Calculated properties

Task: estimate the BLYP result for NbTiSr2O6 in P4/mmm (fixed Sr2ZrNbO6 cell).
Answer: N(E) within ~0.2 eV of E_F 0.267 states/eV per atom

Task: estimate the DFT-LDA result for KLiTa2O6 in Pmm2 (remark: doubtful).
Answer: directionally averaged hole effective mass (harmonic mean) 1.635 m_e

Q: What does DFT-LDA give for MoN (molybdenum mononitride) in P63/mmc (-1.5% biaxial strain parallel to (0001))?
A: The N(E) within ~0.2 eV of E_F is 0.396 states/eV per atom.

Q: What does PBE+D3(BJ) give for 2H-PbI2 in P-3m1 (-2.4% biaxial strain in the (0001) plane)?
A: The static dielectric constant is 15.2.
In the lab, unstrained PbI2 (P-3m1) shows a static permittivity of 21 (298 K).

Q: What does DFT-LDA give for Sn2GeSiO8 in C2/m?
A: The formation enthalpy is -2.25 eV atom⁻¹.

Task: estimate the GLLB-SC result for Si (silicon) in I-43m (pressurized to 1 GPa).
Answer: calculated direct band gap 2.366 eV
In the lab, Si (diamond, Fd-3m) at ambient pressure shows a smallest direct gap of 3.4 eV (approximate).

Q: What does DFT (PBE) give for ZrCoLa2O6 in Fm-3m (fixed La2CoTiO6 cell)?
A: The nearest-neighbor distance averaged over all atoms is 2.096 Å and the avg. NN distance at the Zr site (6 neighbors) is 2.023 Å.

Task: estimate the PET-OMAD-S (machine-learned potential) result for Sn2Cu3Ag3 in Pm (+1% uniaxial strain parallel to [100]).
Answer: strain energy 0.290 meV/atom and tension-positive uniaxial stress 0.573 GPa

Task: estimate the PET-MAD-S 1.6 (machine-learned potential) result for half-Heusler PtHfGe in F-43m.
Answer: polycrystalline longitudinal elastic wave velocity v_l 4.187 km/s, transverse elastic wave velocity in the polycrystal 2.049 km/s and θ_D from the mean sound velocity 256.3 K

Q: What does DFT (PBEsol) give for a sheet of NbS2 (+3% biaxial strain in its plane)?
A: The nearest-neighbor distance averaged over all atoms is 2.485 Å, the geometric thickness (center to center of the outermost atoms) is 3.051 Å, the min. Nb–1NN distance is 2.485 Å and the longest Nb bond length in the first coordination shell is 2.485 Å.

Task: estimate the DFT (r2SCAN) result for FeCo in Pm-3m.
Answer: total magnetic moment per atom 2.38 μB/atom
In the lab, FeCo (Pm-3m) shows a saturation moment per atom of 2.5 μB (ordered CsCl type, 298 K, atomically ordered, approximate value).

Q: What does HSE06@PBE give for Cs2Pb2Cl3Br3 in Pmm2?
A: The calculated VBM–CBM gap is 2.36 eV.
As measured, CsPbBr1.5Cl1.5 (alloy, Pnma) has a band gap of 2.72 eV.